{"formula": "ZrPdSn", "sg": "F-43m", "case": "(110) surface, 8.9 Å thick", "xc": "vdW-DF-cx", "work function Φ [eV]": 4.07}
{"formula": "Ru2FePb", "sg": "Fm-3m", "case": "(110) surface, 11.0 Å film", "xc": "LDA", "theoretical electronic band gap [eV]": 0.00}
{"formula": "WMoSeTe3", "sg": "P3m1", "case": "point defect Mo_Se×, 24-atom supercell, elemental reference states", "xc": "rev-vdW-DF2", "formation enthalpy [eV]": 4.81}
{"formula": "Ti2SO3", "sg": "Amm2", "xc": "GGA-PBEsol", "mean atomic volume [Å³/atom]": 12.1}
{"formula": "SnPbSTe", "sg": "Cm", "case": "(010) surface, 4.4 Å thick", "xc": "GGA-PBE", "theoretical electronic band gap [eV]": 1.27}
{"formula": "Ga2AlAs2Sb", "sg": "Pmn2_1", "case": "point defect P_Sb, 1 out of 4", "xc": "GGA-PBE", "remark": "doubtful: it includes the strain energy of another functional's geometry", "substitution energy E_sub [eV]": -0.50}
{"formula": "In2GaAlN4", "sg": "P3m1", "case": "(11-20) surface, 8.4 Å thick", "xc": "LDA", "E_vac − E_CBM [eV]": 4.93}
{"formula": "Pb3STe2", "sg": "I4/mmm", "case": "(100) surface, 8.9 Å thick", "xc": "r2SCANh", "theoretical minimum vertical band gap [eV]": 1.359}
{"formula": "Li3As", "sg": "P6_3/mmc", "xc": "GGA-PBEsol", "remark": "doubtful", "avg. NN distance rNN [Å]": 2.545}
{"formula": "TiNiCd", "sg": "P-62m", "case": "point defect Au_Ni (next to 3 Cd, 2 Ni and 6 Ti), 11.1% Au doping", "xc": "GGA-PBEsol", "average DOS within approximately ±0.4 eV of the Fermi level [states/eV per atom]": 0.898}
{"formula": "umangite (Cu3Se2)", "xc": "PET-OMat-S (machine-learned potential)", "mean atomic volume [Å³/atom]": 17.7, "measured": "volume 17.56 Å³/atom (diffraction)"}
{"formula": "Pd2Si", "sg": "P31m", "case": "point defect Al_Si (site 2 of 2), 1 out of 9", "xc": "GGA-PBE", "average DOS within approximately ±0.4 eV of the Fermi level [states/eV per atom]": 0.266}
{"formula": "La2YScO6", "sg": "Cm", "xc": "GGA-PBE", "remark": "doubtful: it includes the strain energy of another functional's geometry", "E_mix (ref. LaYO3 and LaScO3, both C2/m) [meV/atom]": 45.28}
{"formula": "WMo2Si6", "sg": "C222", "case": "(001) surface, 19.9 Å thick", "xc": "GGA-PBE", "surface energy σ [J m-2]": 1.93}
{"formula": "Hf3TaSi8", "sg": "C222", "xc": "LDA", "average DOS within approximately ±0.4 eV of the Fermi level [states/eV per atom]": 0.247}
{"formula": "ZnWO4", "sg": "C2/c", "case": "two-dimensional crystal, 2L", "xc": "GGA-PBE", "theoretical minimum vertical band gap [eV]": 3.412}
{"formula": "CuInSSe", "sg": "Cc", "case": "(010) surface, 12.1 Å thick", "xc": "revPBE+D3(BJ)", "E_vac − E_CBM [eV]": 4.17}
{"formula": "WSiC2", "sg": "P6_3mc", "xc": "GGA-PBE", "average DOS within approximately ±0.2 eV of the Fermi level [states/eV per atom]": 0.455}
{"formula": "Co3Sn2S2", "sg": "R-3m", "case": "point defect In_Sn (8-fold site), 1 out of 8", "xc": "GGA-PBEsol", "length of lattice vector a [Å]": 5.290, "c-axis length [Å]": 12.99, "doped-site bond distance d_avg, averaged over the 8 nearest neighbours [Å]": 2.714, "relative variation of the volume per atom [%]": 0.085}
{"formula": "ottemannite Sn2S3", "sg": "Pnma", "case": "(010) surface, 3.8 Å film", "xc": "GGA-PBEsol", "surface energy σ [J m-2]": 0.23}
{"formula": "Ti8C5", "sg": "R-3m", "case": "N substituting for C (site 2 of 3), 1 in 10", "xc": "GGA-PBEsol", "substitution energy E_sub [eV]": -2.31}
{"formula": "ordered GeS0.2Te0.8", "sg": "Cm", "xc": "LDA", "E_f [eV atom⁻¹]": -0.14}
{"formula": "SnSi3CGe3", "sg": "P3m1", "case": "point defect Va_Ge× (site 2 of 3), 32-atom supercell, elemental reference states", "xc": "PET-OMAD-S (machine-learned potential)", "formation enthalpy [eV]": 2.87}
{"formula": "Li2ZrTeO6", "sg": "R3", "case": "point defect Te_Li× (site 2 of 2), 40 atoms/cell", "xc": "GGA-PBE", "average outward relaxation of the first-neighbor shell around the defect [Å]": 0.158, "largest displacement of a host atom [Å]": 0.304}
{"formula": "As3SbSe2Te4", "sg": "Pm", "xc": "GGA-PBEsol", "length of lattice vector a [Å]": 6.900}
{"formula": "ordered SnSe0.5S1.5", "sg": "P-3m1", "case": "two-dimensional crystal, 3L", "xc": "PET-OMat-S+D3(BJ) (machine-learned potential)", "cleaving energy [J m-2]": 0.34}
{"formula": "Ga3PAsSb", "sg": "Imm2", "case": "point defect Va_As×, 30 atoms/cell", "xc": "GGA-PBEsol", "average outward relaxation of the first-neighbor shell around the defect [Å]": -0.243, "largest displacement of a host atom [Å]": 0.631}
{"formula": "In3AlSb2P2", "sg": "Pmm2", "xc": "MACE-MPA-0 (machine-learned potential)", "mean atomic volume [Å³/atom]": 29.3}
{"formula": "SiO2", "sg": "P2_1", "case": "point defect Al_Si (site 2 of 2), 1 out of 12", "xc": "PET-OMat-S (machine-learned potential)", "substitution energy E_sub [eV]": 1.68}
{"formula": "TiMoSe4", "sg": "P-6m2", "case": "point defect As_Se (next to 3 Mo), 6.25% As doping", "xc": "RPBE", "average DOS within approximately ±0.4 eV of the Fermi level [states/eV per atom]": 0.412}
{"formula": "Na2BiNbO6", "sg": "R3", "case": "neutral Na vacancy (site 1 of 2), 30-atom cell, from the pure elements", "xc": "GGA-PBEsol", "formation enthalpy [eV]": 4.64}
{"formula": "HfPt2Se5Te", "sg": "Cm", "case": "(010) surface, 5.6 Å thick", "xc": "GGA-PBEsol", "surface energy σ [J m-2]": 0.86}